{"formula": "zinc-blende MgTe", "case": "-1.2% uniaxial strain along [110]", "xc": "HSE06", "calculated lowest direct bandgap [eV]": 3.227, "experiment": "unstrained MgTe (F-43m): band gap 3.6 eV"}
{"formula": "Cs2K2Mg4SbAs3", "sg": "I4mm", "case": "+1.5% biaxial strain in the (001) plane", "xc": "DD-r2SCANH", "calculated lowest direct bandgap [eV]": 2.187}
{"formula": "GaBiCl6", "sg": "P312", "xc": "r2SCAN+D3(BJ)", "calculated lowest direct bandgap [eV]": 3.995}
{"formula": "chalcopyrite AgGaS2", "sg": "I-42d", "case": "-1.2% uniaxial strain along [110]", "xc": "r2SCAN", "calculated lowest direct bandgap [eV]": 1.566, "experiment": "unstrained AgGaS2 (chalcopyrite, I-42d): band gap 2.73 eV (300 K)"}
{"formula": "chalcopyrite LiInTe2", "sg": "I-42d", "xc": "HISS+SOC", "calculated lowest direct bandgap [eV]": 2.245, "experiment": "band gap 1.46 eV (chalcopyrite)"}
{"formula": "NaBa2O6I", "sg": "Fm-3m", "xc": "PBEsol", "calculated lowest direct bandgap [eV]": 2.475}
{"formula": "GaAl5N3P3", "sg": "P3m1", "xc": "HSEsol", "calculated lowest direct bandgap [eV]": 0.157}
{"formula": "ScCuSe2", "sg": "C2/m", "xc": "HSE06", "calculated lowest direct bandgap [eV]": 1.640}
{"formula": "KBa2BiO5", "sg": "Immm", "xc": "PBEsol", "calculated lowest direct bandgap [eV]": 1.578}
{"formula": "Ga6As5Sb", "sg": "P3m1", "xc": "M06-2X", "calculated lowest direct bandgap [eV]": 3.172}
{"formula": "zinc-blende BeS", "case": "+2% biaxial strain in the (111) plane", "xc": "DD-r2SCANH", "calculated lowest direct bandgap [eV]": 7.143}
{"formula": "Hf3ZrSe8", "sg": "P-3m1", "xc": "HSE06", "calculated lowest direct bandgap [eV]": 1.844}
{"formula": "Mg3ZnTe4", "sg": "I-42m", "xc": "DSH", "calculated lowest direct bandgap [eV]": 3.408}
{"formula": "InGaAlAs3", "sg": "P3m1", "case": "+1.5% uniaxial strain along [0001]", "xc": "r2SCAN+D3(BJ)", "calculated lowest direct bandgap [eV]": 0.637}
{"formula": "GaAl2P2As", "sg": "P3m1", "case": "-1% uniaxial strain along [11-20]", "xc": "ωB97X", "calculated lowest direct bandgap [eV]": 7.130}
{"formula": "FeGa3", "sg": "P42/mnm", "xc": "r2SCAN+rVV10", "calculated lowest direct bandgap [eV]": 0.870}